Calculations on Ga2TeSe2 [Cc] with r²SCAN+rVV10 yield a binding energy of a hydrogen-like donor of 13.1 meV, an orbital radius of a hydrogen-like donor of 44.5 Å and a static permittivity that screens a point charge of 12.3.

In experiments on CaZrO3 (perovskite, Pnma), the formation enthalpy is -1766.9 kJ/mol (298.15 K). Calculations on cubic calcium zirconium oxide [Pm$\bar{3}$m] (spin-unpolarized) with r²SCAN yield a formation energy of -3.40 eV/atom.

Calculations on orthorhombic ordered CdTe$_{0.5}$S$_{0.5}$ [Pmc2$_{1}$] with r²SCAN+rVV10 yield a net magnetic moment of 0.00 μB/atom.

With the study of adsorption in HSE06 (starting from r²SCAN's structures), we obtain for orthorhombic Ca$_{5}$Al$_{2}$Sb$_{6}$ (110) [Pbam] (slab: large) an adsorption energy of CO by HSE06 of -0.59 eV.

Calculations on Fe2Zn3 [I4/mmm] with r²SCAN yield a shear modulus of 46 GPa and a Young's modulus of 122 GPa.

With r²SCAN, we obtain for a neutral O monovacancy ($\mathrm{V_{O}}$) in trigonal Mg$_{2}$Mn$_{2}$Ta$_{2}$O$_{9}$ [P$\bar{3}$c1] a change of the net moment by a vacancy of 0.00 μB.

Calculations on orthorhombic Mg$_{2}$GeSiN$_{4}$ [Pmn2$_{1}$] with r²SCAN yield a binding energy of a hydrogen-like donor of 68.4 meV, an orbital radius of a hydrogen-like donor of 12.4 Å and a static permittivity that screens a point charge of 8.4.

With r²SCAN+U, we obtain for 2H-barium nickelate (30$\bar{3}$1) [P6$_{3}$/mmc] (spin-unpolarized) (remark: may be polar) a surface energy of 1.09 J/m2.

With r²SCAN+U, we obtain for double perovskite Ba$_{2}$MnMoO$_{6}$ (331) (remark: may be polar) a surface energy of 1.08 J/m2.

Calculations on the (10-12) surface of LaCuSi [P63/mmc] with r²SCAN yield a work function of 3.35 eV.

Calculations on Sr4V4O11 [Pm] with HSE yield a theoretical least direct gap of 2.01 eV, a density of 5.15 g/cm³ and an energy above competing phases of 44 meV/atom.

With GGA-PBEsol, we obtain for hexagonal Y$_{3}$SiN$_{2}$ [P6$_{3}$/mmc] a shear modulus of 84 GPa and a Young's modulus of 208 GPa.

Calculations on cubic Ti$_{6}$Pd$_{7}$Al$_{16}$ [Fm$\bar{3}$m] with r²SCAN yield a shear modulus of 77 GPa and a Young's modulus of 194 GPa.

With DD-RSH-CAM with spin-orbit coupling, we obtain for Ca3La4O9 [Cc] a theoretical excess of the least direct gap over the band gap by DD-RSH-CAM of 0.04 eV.

Calculations on Ag16BiGa7Al8Se32 [I-4] (wavelength: 800, thickness: 1000, diameter: 30, bias: 2, gap: own, bands: semilocal) with AMSET (on r²SCAN's bands) yield a mobility of electrons in the photodiode of 229.1 cm²/(V s) and a mobility of holes in the photodiode of 8.8 cm²/(V s).

Calculations on the (110) surface of monoclinic SbO(PO$_{4}$) [C2/c] with HSE06, as a correction to r²SCAN+rVV10 yield an ionisation energy by HSE06 of 12.19 eV and an electron affinity by HSE06 at the most stable face of 7.29 eV.

With HSE, we obtain for monoclinic Ca$_{5}$P$_{8}$ [C2/m] a formation energy of -1.00 eV/atom.

With r²SCAN, we obtain for orthorhombic ThNi$_{2}$ [Cmmm] (spin-unpolarized) a density of 10.68 g/cm³, a cohesive energy of 5.45 eV/atom and a states at Fermi level of 1.036 per eV per atom.

Calculations on ZrSiO4 [I41/amd] with r²SCAN yield a hole self-trapping energy of 0.32 eV and a hole hopping barrier of 0.12 eV.

Calculations on monoclinic Ba$_{6}$Tb$_{2}$Al$_{4}$O$_{15}$ [P2/c] with r²SCAN (remark: 4f moments left out) yield a net magnetic moment of 0.00 μB/atom.

Calculations on TlZnF3 [P63/mmc] with r²SCAN+U, scaled to measurement yield an energy of Mn²⁺'s emission from r2SCAN+U of 2.16 eV.

Calculations on AuI3 [P21/c] with r²SCAN+rVV10 yield a bulk modulus of 15 GPa.

Calculations on a B interstitial ($\mathrm{B_{i}}$) in rhombohedral Sc$_{6}$IrO$_{12}$ [R$\bar{3}$] with r²SCAN (remark: may include the filling of a band) yield a binding energy of one added B atom of 3.62 eV.

Experiment gives TiSb (P63/mmc) a formation enthalpy of -126.6 kJ/mol (powder, 298 K, high-temperature direct synthesis calorimetry). With the RPA on formation and cohesion (on r²SCAN's orbitals), we obtain for NiAs-type titanium monoantimonide [P6$_{3}$/mmc] (remark: from hcp Ti) a formation energy by the RPA of -0.56 eV per atom.

With r²SCAN+rVV10, we obtain for monoclinic CoHF$_{3}$ [P2$_{1}$/c] a volume of 10.0 Å³/atom.

Calculations on cubic PdSnS [P2$_{1}$3] with r²SCAN yield a theoretical band gap of 0.21 eV.

Calculations on cubic GdNiBi [F$\bar{4}$3m] with r²SCAN yield a shear modulus of 52 GPa and a Young's modulus of 129 GPa.

Calculations on trigonal Sr$_{5}$Nb$_{4}$O$_{15}$ (10$\bar{1}$6) [P$\bar{3}$c1] with r²SCAN yield a surface energy of 1.04 J/m2.

Calculations on triclinic Zn$_{8}$CrTa$_{7}$O$_{28}$ [P1] with r²SCAN yield a volume of 12.3 Å³/atom.

With optB86b-vdW, we obtain for triclinic Ga$_{8}$P$_{8}$Se$_{31}$S [P1] a net magnetic moment of 0.00 μB/atom.

With r²SCAN+rVV10, we obtain for NiCu2Zn5 [P4/mmm] a formation energy of -0.13 eV/atom.

With r²SCAN+rVV10, averaged at 300 K, we obtain for cubic caesium hexafluorosilicate [Fm$\bar{3}$m] (remark: or more) a mean hole mass of 50.00 mₑ.